Computed values

Ga₄In₂TeS₃Se₂ in Cm / rev-vdW-DF2 / mixing energy relative to InGa₂Te₂Se and InGa₂S₂Se in the Cm structure 10.10 meV per atom
Au5Ag4Zn in P4/mmm / DFT-PBEsol (remark: without LO-TO splitting) / highest-frequency Γ mode without LO–TO splitting 180 cm⁻¹
fluorite CaF₂ / AM05 / calculated width of the largest electronic gap close to E_F 7.395 eV / calculated gap between the highest occupied and lowest unoccupied levels 7.395 eV; vs experimental value: band gap 12.0 eV
V-W compound VW₃ in Fm-3m / mBEEF (remark: doubtful: it includes the strain energy of another functional's geometry) / ΔE_f -0.1 eV atom⁻¹